First-principles data

CuAu-ordered InGaSb₂ / DFT (PBEsol) / cell volume per atom 32 Å³ per atom
Na₂Pt (No. 194) / DFT (PBE) / cell volume per atom 22 Å³ per atom
LiYMn₂F₈ (No. 97) / PBE+U / cell volume per atom 12 Å³ per atom
BiPd (No. 194) / rSCAN / cell volume per atom 23 Å³ per atom; vs experiment: volume 22.04 Å³/atom (diffraction)
Si₄GeSn₃ (No. 35), biaxial ε∥ = +1.6%, (001) plane / r2SCAN meta-GGA / cell volume per atom 26 Å³ per atom
tetragonal perovskite PbVO₃, AFM stacking of FM (110) layers / PBE+D3(BJ) / cell volume per atom 14 Å³ per atom; vs experiment: PbVO3 (P4mm): volume 13.45 Å³/atom (90 K, diffraction)
TiRuSi₂ (No. 123) / DFT (PBE) / cell volume per atom 14 Å³ per atom
Sr₂SnTiO₆ (No. 123) / r2SCAN meta-GGA / cell volume per atom 13 Å³ per atom
HfTiSe4 (P-3m1), +3% uniaxial strain along [11-20] / rev-vdW-DF2 / cell volume per atom 24 Å³ per atom
Se (P3221), at 4 GPa / CHGNet 0.3.0 (machine-learned potential) / cell volume per atom 25 Å³ per atom; vs experiment: Se (P21/c) at ambient pressure: volume 29.25 Å³/atom (150 K, diffraction)
Fe13Co3 (P4/mmm) / PET-OMat-S (machine-learned potential) / cell volume per atom 11 Å³ per atom
HfAuGa (No. 187), biaxial ε∥ = +4.5%, (0001) plane / DFT (PBE) / cell volume per atom 19 Å³ per atom
Mn₃Ga (No. 223) / r2SCAN meta-GGA (remark: doubtful) / cell volume per atom 15 Å³ per atom
CsCaI₂Br (No. 47) / DFT-LDA / cell volume per atom 37 Å³ per atom
Sc₃InN₄ (No. 166) / DFT (PBE) / cell volume per atom 12 Å³ per atom
InBAs₂ (No. 160) / r²SCAN+D4 / cell volume per atom 21 Å³ per atom